{"formula": "Co₂PtAl₄", "sg": "C2/m", "case": "R3̄m ordering, 100% unlike pairs", "xc": "PBEsol", "N(E) within ~0.4 eV of E_F [states/eV per atom]": 0.411}
{"formula": "LaScWO₆", "sg": "P312", "xc": "PET-OMat-S (machine-learned potential)", "remark": "without LO-TO splitting", "ω_max(Γ) [cm-1]": 761}
{"formula": "SrCu₃Ge₄O₁₂", "sg": "Im3̄", "xc": "PBEsol", "Debye temperature from elastic wave velocities [K]": 676.2}
{"formula": "BaSi7P10", "sg": "P1", "xc": "PBEsol", "ΔE_f [eV per atom]": -0.31}
{"formula": "Rb₂Ag₂HfTe₄", "sg": "C2/m", "case": "under biaxial strain of +2% in the (001) plane", "xc": "HSE06", "theoretical energy band gap [eV]": 0.58}
{"formula": "La₄ScSbSe₂", "sg": "P2/m", "xc": "AM05", "N(E) within ~0.2 eV of E_F [states/eV per atom]": 1.161}
{"formula": "RbFeF₆", "sg": "R3̄", "xc": "PET-OMat-S (machine-learned potential)", "second-order elastic constant C44 [GPa]": 6.07, "Poisson's ratio (Voigt–Reuss–Hill average)": 0.286, "polycrystalline longitudinal elastic wave velocity v_l [km/s]": 2.745, "polycrystalline transverse sound velocity [km/s]": 1.502, "Debye temperature from elastic wave velocities [K]": 195.3}
{"formula": "MnRu5Ga4", "sg": "P4/mmm", "xc": "BEEF-vdW", "total magnetic moment per atom [μ_B/atom]": 0.21}
{"formula": "Ti4RuFe3", "sg": "I4/mmm", "case": "I4/mmm order with 50% unlike pairs", "xc": "r2SCAN", "crystallographic density D_x [g/cm3]": 7.238, "mean NN distance [angstrom]": 2.569, "cell length a [angstrom]": 4.209, "length of lattice vector c [angstrom]": 23.83}
{"formula": "C₁₆H₂₄I₄CuN₂", "sg": "C2", "xc": "r2SCAN", "theoretical energy band gap [eV]": 0.66}
{"formula": "K₃SbO₄", "sg": "P4̄3n", "xc": "vdW-DF-cx", "theoretical energy band gap [eV]": 2.84}
{"formula": "In4SeS4", "sg": "C2/m", "xc": "PBEsol", "cell volume per atom [Å3/atom]": 23.0}
{"formula": "TiTaRh₅Pt", "sg": "Pmm2", "xc": "r2SCAN", "ΔE_f [eV per atom]": -0.73}
{"formula": "Al2PAs", "sg": "P-4m2", "xc": "PBEsol", "remark": "without LO-TO splitting", "ω_max(Γ) [cm-1]": 413}
{"formula": "KF₂H", "sg": "R3̄m", "xc": "PBEsol", "cell volume per atom [Å3/atom]": 17.0, "experiment": "KF2H (I4/mcm): volume 13.68 Å³/atom (diffraction)"}
{"formula": "B2 PdIn", "case": "under biaxial strain of +1.2% in the (110) plane", "xc": "optB86b-vdW", "cell volume per atom [Å3/atom]": 17.7}
{"formula": "HfVSe₂Te₂", "sg": "Cm", "xc": "MS-PBEl", "total magnetic moment per atom [μ_B/atom]": 0.23}
{"formula": "BaLuP₂O₈", "sg": "P3̄m1", "case": "under biaxial strain of +1% in the (0001) plane", "xc": "BEEF-vdW", "theoretical energy band gap [eV]": 0.00}
{"formula": "RuCo₂Ir₂ZnGa₂", "sg": "P4mm", "xc": "r2SCAN+SOC", "total magnetic moment per atom [μ_B/atom]": 0.58}
{"formula": "KHI₂", "sg": "R3̄m", "xc": "BEEF-vdW", "electron effective mass [m_e]": 0.43}
{"formula": "V2PSe2", "sg": "R-3m", "case": "on the lattice of Ti2PSe2", "xc": "r2SCAN+D3(BJ)", "total magnetic moment per atom [μ_B/atom]": 0.44}
{"formula": "Fe₂CoNiGe₈", "sg": "Immm", "case": "under biaxial strain of +1.6% in the (010) plane", "xc": "AM05", "total magnetic moment per atom [μ_B/atom]": 0.10}
{"formula": "ordered Cd₀.₅Zn₀.₅S", "sg": "P4/mmm", "case": "keeping the CdZnSe₂ lattice", "xc": "N12", "bulk modulus B_0 [GPa]": 40}
{"formula": "Sc₃CoCd", "sg": "P6₃/mmc", "xc": "MACE-MPA-0 (machine-learned potential)", "ΔE_f [eV per atom]": -0.20}